Computed values

formula  symmetry  case  method  remark  result  observed
Y3Rh2ZnAu2  Ama2  +1.5% shear deformation between [100] and [001]  r²SCAN  -  density of states within about 0.4 eV of the Fermi energy 0.559 states/eV per atom; strain energy 0.627 meV/atom; shearing stress 0.643 GPa  -
Pd2PtHg2O8  C2/m  -  LAK  -  volume 13.6 A^3/atom  -
CaK2I4  C2/m  -  r²SCAN  -  formation energy per atom -1.89 eV per atom  -
CaLa2O4  Fd-3m  -  PBEsol  -  theoretical min. direct gap 3.885 eV  -
stannite-type Cu2MnSnS4  -  -  LDA  -  density of states within about 0.2 eV of the Fermi energy 0.150 states/eV per atom; near-E_F spin polarization 27.78 %; largest local magnetic moment (spin contribution) 4.371 μB  ordered moment 4.28 μB (single crystal, for Mn, 2 K, single-crystal neutron diffraction)
Sc4RhCu2In  R-3m  under an applied pressure of 16 GPa  r²SCAN  -  relative change in volume ΔV/V_0 -11.76 %  -
LiCo2SbSe4  I-42m  (001)-plane biaxial strain: -0.5%  r²SCAN  -  volume 22.1 A^3/atom  -
Ru3Co5  Pmm2  -  PBEsol  -  density of states within about 0.2 eV of the Fermi energy 1.187 states/eV per atom; near-E_F spin polarization 8.62 %; largest local magnetic moment (spin contribution) 1.548 μB  -
CsNa2As  R-3m  -  PBEsol+D3  doubtful: the gap is so narrow that the bands may be inverted  effective mass of electrons 0.06 m_e  -
Ir2CuAl4  R-3m  +1% biaxial strain in the (0001) plane  r²SCAN  -  unit-cell edge length a 4.254 Å; c-axis length 19.83 Å; D_calc 8.911 g/cm^3; mean nearest-neighbour (NN) spacing 2.509 Å; d_min(Ir–first shell) 2.496 Å; maximum first-shell bond length around iridium 2.895 Å  -
Nb3Ru4Cu  I4/mmm  -  r²SCAN  -  density of states within about 0.2 eV of the Fermi energy 0.301 states/eV per atom  -
ordered Si0.5Sn0.5  F-43m  -  PBEsol  -  strong-absorption edge at α = 10 × 10⁴ cm⁻¹ 1.467 eV; reflectance (589 nm) 45.90 %; RI at 589 nm 4.495; extinction coefficient k at 589 nm 1.743; RI at 193 nm 0.618; extinction coefficient k at 193 nm 2.185  -